{"compound": "monoclinic ordered PbS0.5Se0.5", "space_group": "C2/m, #12", "method": "DFT-HSE06", "computed band gap [eV]": 0.9, "measured": "PbS0.5Se0.5 (alloy, Fm-3m): band gap 0.33 eV (300 K)"}